Computed values

- NiPtAuZn (space group P4/mmm), spin-paired calculation: optPBE-vdW atomic volume 15 Å³ per atom
- Ca2HfZr3Ir4 (space group C222): GGA-PBEsol atomic volume 22 Å³ per atom
- NbMoN2 (space group R-3m), under an applied pressure of 9 GPa: r²SCAN atomic volume 10 Å³ per atom
- ReNiSn (space group F-43m): MS-PBEl atomic volume 17 Å³ per atom
- Mg3Cd3S4Se2 (space group P3m1), -3% biaxial strain parallel to (0001): HSE atomic volume 24 Å³ per atom
- BaLaTi2N5 (space group P4/mmm), +1.5% [001] uniaxial strain: r²SCAN atomic volume 14 Å³ per atom
- NbNi2Ag3Al2 (space group P3m1): PET-OMat-S (machine-learned potential) atomic volume 16 Å³ per atom
- Hf3Zr2N4 (space group C2/m), +1.2% biaxial strain parallel to (001): MACE-MPA-0 (machine-learned potential) atomic volume 13 Å³ per atom
- Ni2SnSb (space group P-6m2): GGA-PBEsol atomic volume 17 Å³ per atom
- CoNi (space group Pmma), under an applied pressure of 10 GPa: EAM (force field) atomic volume 10 Å³ per atom
- wurtzite-derived Mg2PN3: r²SCAN atomic volume 11 Å³ per atom; vs experiment: volume = 10.87 Å³/atom (diffraction)
- Pd2CuAuZn (space group Cmcm): PET-OMat-S (machine-learned potential) atomic volume 15 Å³ per atom
- Hf2MnCo3 (space group R-3m), -0.5% biaxial strain parallel to (0001): GGA-PBEsol atomic volume 13 Å³ per atom
- chalcopyrite copper gallium selenide, +0.8% biaxial strain parallel to (110): HSE atomic volume 22 Å³ per atom; vs experiment: unstrained CuGaSe2 (I-42d): volume = 21.76 Å³/atom (293 K, diffraction)
- Ir3Co4 (space group Immm), under an applied pressure of 3 GPa: GGA-PBEsol atomic volume 12 Å³ per atom
- LaCuO3 (space group R-3c), +0.5% biaxial strain parallel to (0001): r²SCAN atomic volume 12 Å³ per atom; vs experiment: unstrained LaCuO3 (R-3c): volume = 11.54 Å³/atom (diffraction)
- Ti5Cu6Al (space group Immm), +0.8% biaxial strain parallel to (010): GGA-PBEsol atomic volume 14 Å³ per atom
- Sr2Cu2MgO2Se2 (space group I4/mmm): PET-OMat-S (machine-learned potential) atomic volume 17 Å³ per atom
- ruthenium(VIII) oxide (space group C2/c): rev-vdW-DF2 atomic volume 15 Å³ per atom
- SrCa2MoN4 (space group Pmn21), at 2 GPa: r²SCAN atomic volume 17 Å³ per atom
- tantalum(IV) sulfide (space group R-3m), under an applied pressure of 1 GPa: r2SCAN+D3(BJ) atomic volume 19 Å³ per atom; vs experiment: TaS2 (Fmm2) at ambient pressure: volume = 35.06 Å³/atom (diffraction)
- NbMo2Se4Te2 (space group P-6m2): rev-vdW-DF2 atomic volume 23 Å³ per atom
- AgCrTeF2 (space group P4/mmm), parallel magnetic moments: r²SCAN atomic volume 18 Å³ per atom
- Ag3In2Sn2 (space group I4mm): GGA-PBEsol atomic volume 21 Å³ per atom